Computed values

PET-OMAD-S (machine-learned potential) gives lithium antimonide (Fm-3m) a polycrystalline shear modulus in the Voigt-Reuss-Hill approximation of 22.62 GPa, a polycrystalline Young's modulus (Hill) of 55.14 GPa, a single-crystal elastic constant C11 of 43.27 GPa, a single-crystal elastic constant C12 of 27.42 GPa, a single-crystal elastic constant C44 of 44.10 GPa and a Hill-averaged Poisson ratio of 0.219. As measured, CdSe (F-43m) has a Young's modulus of 53 GPa (film, on GaSb (211)B substrate, nanoindentation). As measured, CdSe (P63mc) has a shear modulus of 15 GPa (polycrystal, 298 K). PBEsol gives sphalerite-type cadmium selenide a polycrystalline shear modulus in the Voigt-Reuss-Hill approximation of 15.61 GPa, a polycrystalline Young's modulus (Hill) of 42.62 GPa, a single-crystal elastic constant C11 of 64.56 GPa, a single-crystal elastic constant C12 of 46.55 GPa, a single-crystal elastic constant C44 of 22.56 GPa and a highest Gamma-point phonon wavenumber of the calculated cell of 183.5 cm⁻¹. LDA gives InAlN2 (R-3m) (on the lattice of ScAlN2) a polycrystalline shear modulus in the Voigt-Reuss-Hill approximation of 177.9 GPa, a polycrystalline Young's modulus (Hill) of 446.3 GPa, a single-crystal elastic constant C11 of 530.9 GPa, a single-crystal elastic constant C12 of 184.2 GPa and a single-crystal elastic constant C13 of 177.4 GPa. Experimentally, HfN (Fm-3m) has a shear modulus of 174 GPa (rock salt), a Young's modulus of 464 GPa (NaCl type), a C11 of 679 GPa (rock salt), a C12 of 119 GPa (rock salt), a C44 of 150 GPa (rock salt) and a Poisson's ratio of 0.25 (cubic). PET-OMAD-S (machine-learned potential) gives rock-salt hafnium nitride a polycrystalline shear modulus in the Voigt-Reuss-Hill approximation of 159.6 GPa, a polycrystalline Young's modulus (Hill) of 398.4 GPa, a single-crystal elastic constant C11 of 582.4 GPa, a single-crystal elastic constant C12 of 104.3 GPa, a single-crystal elastic constant C44 of 121.1 GPa and a Hill-averaged Poisson ratio of 0.248. Experiment gives InN (P63mc) a C11 of 225 GPa (film, grazing-incidence inelastic x-ray scattering), a C13 of 108 GPa (film, grazing-incidence inelastic x-ray scattering) and a C33 of 265 GPa (film, grazing-incidence inelastic x-ray scattering). Experiment gives InN (P63mc) at ambient pressure a C12 of 104 GPa (298 K). PBEsol gives hexagonal indium nitride (at 15 GPa) a polycrystalline shear modulus in the Voigt-Reuss-Hill approximation of 45.55 GPa, a polycrystalline Young's modulus (Hill) of 127.1 GPa, a single-crystal elastic constant C11 of 269.1 GPa, a single-crystal elastic constant C12 of 180.9 GPa, a single-crystal elastic constant C13 of 160.2 GPa and a single-crystal elastic constant C33 of 270.1 GPa. Measurements on C (diamond, Fd-3m) at ambient pressure find a shear modulus of 534.3 GPa (Brillouin scattering), a Young's modulus of 1141 GPa (indenter tip), a C11 of 1076 GPa (300 K), a C12 of 125 GPa (300 K) and a C44 of 550 GPa (single crystal, 298 K). PBEsol predicts that diamond (carbon) (at 8 GPa) has a polycrystalline shear modulus in the Voigt-Reuss-Hill approximation of 542.1 GPa, a polycrystalline Young's modulus (Hill) of 1181 GPa, a single-crystal elastic constant C11 of 1109 GPa, a single-crystal elastic constant C12 of 165.0 GPa and a single-crystal elastic constant C44 of 594.5 GPa. PET-MAD-S 1.6 (machine-learned potential) gives Sn2CuAu (P-3m1) a polycrystalline shear modulus in the Voigt-Reuss-Hill approximation of 27.66 GPa, a polycrystalline Young's modulus (Hill) of 74.64 GPa, a single-crystal elastic constant C11 of 111.6 GPa, a single-crystal elastic constant C12 of 72.06 GPa, a single-crystal elastic constant C13 of 56.02 GPa and a single-crystal elastic constant C33 of 154.5 GPa. PET-OMat-S (machine-learned potential) predicts that Al2RhTa (P4/mmm) has a polycrystalline shear modulus in the Voigt-Reuss-Hill approximation of 66.68 GPa, a polycrystalline Young's modulus (Hill) of 176.8 GPa, a single-crystal elastic constant C11 of 244.1 GPa, a single-crystal elastic constant C12 of 157.0 GPa, a single-crystal elastic constant C13 of 121.8 GPa and a single-crystal elastic constant C33 of 237.7 GPa. EAM (force field) predicts that Cu3Pt2 (P-3m1) has a polycrystalline shear modulus in the Voigt-Reuss-Hill approximation of 9.38 GPa, a polycrystalline Young's modulus (Hill) of 27.57 GPa, a single-crystal elastic constant C11 of 182.1 GPa, a single-crystal elastic constant C12 of 179.6 GPa, a single-crystal elastic constant C13 of 109.5 GPa and a single-crystal elastic constant C33 of 211.8 GPa. PET-OMAD-S (machine-learned potential) predicts that Al3GaAs4 (P-43m) has a polycrystalline shear modulus in the Voigt-Reuss-Hill approximation of 36.62 GPa, a polycrystalline Young's modulus (Hill) of 92.77 GPa, a single-crystal elastic constant C11 of 98.67 GPa, a single-crystal elastic constant C12 of 50.10 GPa, a single-crystal elastic constant C44 of 48.22 GPa and a Hill-averaged Poisson ratio of 0.267. PBEsol gives AlScN2 (P-4m2) a polycrystalline shear modulus in the Voigt-Reuss-Hill approximation of 58.11 GPa, a polycrystalline Young's modulus (Hill) of 156.4 GPa, a single-crystal elastic constant C11 of 295.3 GPa, a single-crystal elastic constant C12 of 65.97 GPa and a single-crystal elastic constant C13 of 143.7 GPa. Experimentally, CsI (Pm-3m) has a shear modulus of 7.1 GPa (cubic, 293 K, polycrystal average from single-crystal data), a Young's modulus of 18 GPa, a C11 of 24.524 GPa (300 K), a C12 of 6.61 GPa (CsCl type, single crystal, 298 K) and a C44 of 6.29 GPa (CsCl type, single crystal, 298 K). PBEsol predicts that B2 cesium iodide has a polycrystalline shear modulus in the Voigt-Reuss-Hill approximation of 7.89 GPa, a polycrystalline Young's modulus (Hill) of 19.64 GPa, a single-crystal elastic constant C11 of 24.85 GPa, a single-crystal elastic constant C12 of 6.76 GPa, a single-crystal elastic constant C44 of 7.21 GPa and a highest Gamma-point phonon wavenumber of the calculated cell of 67.03 cm⁻¹. PBEsol predicts that MgBaS2 (P4/mmm) has a polycrystalline shear modulus in the Voigt-Reuss-Hill approximation of 30.27 GPa, a polycrystalline Young's modulus (Hill) of 76.52 GPa, a highest Gamma-point phonon wavenumber of the calculated cell of 287.6 cm⁻¹, a Hill-averaged Poisson ratio of 0.264, an aggregate compressional wave velocity VP of 5.119 km/s and a S-wave velocity of the polycrystalline material of 2.898 km/s. In the lab, ZrB2 (P6/mmm) at ambient pressure shows a shear modulus of 221 GPa, a Young's modulus of 524 GPa (ceramic, 298 K, 99.4% dense, 0.5 wt% C sintering aid), a C11 of 567.8 GPa (single crystal, 300 K), a C13 of 120.5 GPa (single crystal, 300 K) and a C33 of 436 GPa (single crystal, 300 K, rectangular parallelepiped resonance). In the lab, ZrB2 (hexagonal, P6/mmm) at ambient pressure shows a C12 of 57 GPa. PET-OMAD-S (machine-learned potential) predicts that AlB2-type zirconium diboride (P6/mmm) (at 10 GPa) has a polycrystalline shear modulus in the Voigt-Reuss-Hill approximation of 223.8 GPa, a polycrystalline Young's modulus (Hill) of 519.3 GPa, a single-crystal elastic constant C11 of 569.0 GPa, a single-crystal elastic constant C12 of 58.57 GPa, a single-crystal elastic constant C13 of 158.8 GPa and a single-crystal elastic constant C33 of 406.5 GPa. PET-OMAD-S (machine-learned potential) predicts that HfTa3C4 (I4/mmm) has a polycrystalline shear modulus in the Voigt-Reuss-Hill approximation of 159.6 GPa, a polycrystalline Young's modulus (Hill) of 404.4 GPa, a single-crystal elastic constant C11 of 631.4 GPa, a single-crystal elastic constant C12 of 120.0 GPa, a single-crystal elastic constant C13 of 116.3 GPa and a single-crystal elastic constant C33 of 638.1 GPa. PBEsol predicts that zinc-blende AlP (F-43m) (+1% uniaxial strain along [111]) has a polycrystalline shear modulus in the Voigt-Reuss-Hill approximation of 46.05 GPa, a polycrystalline Young's modulus (Hill) of 117.0 GPa, a strain-induced change in total energy of 0.928 meV per atom, an axial stress under uniaxial loading (tensile positive) of 1.464 GPa and a Hill-averaged Poisson ratio of 0.270. PET-OMat-S (machine-learned potential) predicts that Al2TaTi (Pmmm) has a polycrystalline shear modulus in the Voigt-Reuss-Hill approximation of 63.11 GPa, a polycrystalline Young's modulus (Hill) of 162.9 GPa, a Hill-averaged Poisson ratio of 0.290, an aggregate compressional wave velocity VP of 5.477 km/s, a S-wave velocity of the polycrystalline material of 2.977 km/s and a θD^el of 388.5 K. Experiment gives RbI (Fm-3m) a shear modulus of 5.03 GPa (NaCl structure, polycrystal, 298 K, Voigt-Reuss-Hill average of single-crystal constants, from single-crystal elastic constants), a Young's modulus of 13.04 GPa (NaCl structure, polycrystal, 298 K, Voigt-Reuss-Hill average of single-crystal constants, from single-crystal elastic constants), a C11 of 25.56 GPa (cubic, single crystal, 300 K), a C12 of 3.58 GPa (single crystal, 240 K) and a C44 of 2.8 GPa (rock-salt). PBEsol predicts that B1 rubidium iodide has a polycrystalline shear modulus in the Voigt-Reuss-Hill approximation of 5.29 GPa, a polycrystalline Young's modulus (Hill) of 13.69 GPa, a single-crystal elastic constant C11 of 27.36 GPa, a single-crystal elastic constant C12 of 2.92 GPa and a single-crystal elastic constant C44 of 2.78 GPa. PET-OMat-S (machine-learned potential) gives TiAgAl2 (I-4m2) a polycrystalline shear modulus in the Voigt-Reuss-Hill approximation of 37.67 GPa, a polycrystalline Young's modulus (Hill) of 100.5 GPa, a single-crystal elastic constant C11 of 140.4 GPa, a single-crystal elastic constant C12 of 88.98 GPa, a single-crystal elastic constant C13 of 83.37 GPa and a single-crystal elastic constant C33 of 118.7 GPa. PET-OMAD-S (machine-learned potential) predicts that HfBe (Cmmm) has a polycrystalline shear modulus in the Voigt-Reuss-Hill approximation of 76.42 GPa, a polycrystalline Young's modulus (Hill) of 191.2 GPa, a highest Gamma-point phonon wavenumber of the calculated cell of 471.9 cm⁻¹, a Hill-averaged Poisson ratio of 0.251, an aggregate compressional wave velocity VP of 4.673 km/s and a S-wave velocity of the polycrystalline material of 2.695 km/s. SevenNet-0 (machine-learned potential) predicts that WTa2CN2 (P3m1) has a polycrystalline shear modulus in the Voigt-Reuss-Hill approximation of 110.0 GPa, a polycrystalline Young's modulus (Hill) of 288.1 GPa, a single-crystal elastic constant C11 of 399.4 GPa, a single-crystal elastic constant C12 of 159.7 GPa, a single-crystal elastic constant C13 of 155.6 GPa and a single-crystal elastic constant C33 of 546.2 GPa. PET-OMAD-S (machine-learned potential) predicts that Li2PtGa (F-43m) has a polycrystalline shear modulus in the Voigt-Reuss-Hill approximation of 32.78 GPa, a polycrystalline Young's modulus (Hill) of 87.36 GPa, a single-crystal elastic constant C11 of 104.2 GPa, a single-crystal elastic constant C12 of 78.38 GPa, a single-crystal elastic constant C44 of 60.00 GPa and a Hill-averaged Poisson ratio of 0.333. PET-OMAD-S (machine-learned potential) gives SrCaPd4P4 (Cmmm) a polycrystalline shear modulus in the Voigt-Reuss-Hill approximation of 52.63 GPa, a polycrystalline Young's modulus (Hill) of 137.2 GPa, a highest Gamma-point phonon wavenumber of the calculated cell of 418.1 cm⁻¹, a ΔH_mix relative to SrPd2P2 (I4/mmm) and CaPd2P2 (I4/mmm) of 2.915 meV per atom, a Hill-averaged Poisson ratio of 0.303 and an aggregate compressional wave velocity VP of 5.262 km/s. In experiments on NbC (Fm-3m), the shear modulus is 167 GPa (average shear modulus), the Young's modulus is 580 GPa, the C11 is 620 GPa (rock salt, single crystal), the C12 is 200 GPa (rock salt, single crystal) and the C44 is 150 GPa (rock salt, single crystal). PBEsol predicts that rock-salt NbC (Fm-3m) has a polycrystalline shear modulus in the Voigt-Reuss-Hill approximation of 206.2 GPa, a polycrystalline Young's modulus (Hill) of 509.5 GPa, a single-crystal elastic constant C11 of 680.7 GPa, a single-crystal elastic constant C12 of 141.4 GPa, a single-crystal elastic constant C44 of 172.1 GPa and a highest Gamma-point phonon wavenumber of the calculated cell of 593.2 cm⁻¹. PET-OMat-S (machine-learned potential) gives Mg2CaP2 (P-3m1) a polycrystalline shear modulus in the Voigt-Reuss-Hill approximation of 40.39 GPa, a polycrystalline Young's modulus (Hill) of 97.86 GPa, a single-crystal elastic constant C11 of 115.5 GPa, a single-crystal elastic constant C12 of 37.83 GPa, a single-crystal elastic constant C13 of 27.91 GPa and a single-crystal elastic constant C33 of 94.31 GPa. PBEsol gives rock-salt calcium sulfide (Fm-3m) a polycrystalline shear modulus in the Voigt-Reuss-Hill approximation of 42.15 GPa, a polycrystalline Young's modulus (Hill) of 103.0 GPa, a single-crystal elastic constant C11 of 139.2 GPa, a single-crystal elastic constant C12 of 23.13 GPa, a single-crystal elastic constant C44 of 33.94 GPa and a Hill-averaged Poisson ratio of 0.222. PET-OMAD-S (machine-learned potential) predicts that In2ScN3 (P-3m1) has a polycrystalline shear modulus in the Voigt-Reuss-Hill approximation of 100.5 GPa, a polycrystalline Young's modulus (Hill) of 253.5 GPa, a single-crystal elastic constant C11 of 334.3 GPa, a single-crystal elastic constant C12 of 111.9 GPa, a single-crystal elastic constant C13 of 94.27 GPa and a single-crystal elastic constant C33 of 325.9 GPa. PBEsol gives AlBN2 (P-4m2) (+1.5% biaxial strain in the (001) plane) a polycrystalline shear modulus in the Voigt-Reuss-Hill approximation of 174.7 GPa, a polycrystalline Young's modulus (Hill) of 424.6 GPa, a single-crystal elastic constant C11 of 514.5 GPa, a single-crystal elastic constant C12 of 41.68 GPa and a single-crystal elastic constant C13 of 166.0 GPa. PBEsol predicts that HfSiC2 (P-4m2) (+2% biaxial strain in the (001) plane) has a polycrystalline shear modulus in the Voigt-Reuss-Hill approximation of 45.74 GPa, a polycrystalline Young's modulus (Hill) of 125.3 GPa, a single-crystal elastic constant C11 of 285.6 GPa, a single-crystal elastic constant C12 of 70.16 GPa, a single-crystal elastic constant C13 of 126.1 GPa and a single-crystal elastic constant C33 of 230.6 GPa. PET-OMAD-S (machine-learned potential) gives CuAu-ordered Ga2AsP a polycrystalline shear modulus in the Voigt-Reuss-Hill approximation of 40.70 GPa, a polycrystalline Young's modulus (Hill) of 102.7 GPa, a single-crystal elastic constant C11 of 134.9 GPa, a single-crystal elastic constant C12 of 27.62 GPa, a single-crystal elastic constant C13 of 53.23 GPa and a single-crystal elastic constant C33 of 106.5 GPa. PET-OMAD-S (machine-learned potential) gives RuZrSb (F-43m) a polycrystalline shear modulus in the Voigt-Reuss-Hill approximation of 24.72 GPa, a polycrystalline Young's modulus (Hill) of 69.77 GPa, a single-crystal elastic constant C11 of 180.3 GPa, a single-crystal elastic constant C12 of 106.2 GPa, a single-crystal elastic constant C44 of 18.75 GPa and a Hill-averaged Poisson ratio of 0.411. PBEsol predicts that BiMg2BaAs (C2/m) has a polycrystalline shear modulus in the Voigt-Reuss-Hill approximation of 27.84 GPa, a polycrystalline Young's modulus (Hill) of 68.15 GPa, a highest Gamma-point phonon wavenumber of the calculated cell of 274.0 cm⁻¹, a ΔH_mix relative to BaMg2Bi2 (P-3m1) and BaMg2As2 (P-3m1) of 23.14 meV per atom, a Hill-averaged Poisson ratio of 0.224 and an aggregate compressional wave velocity VP of 3.859 km/s.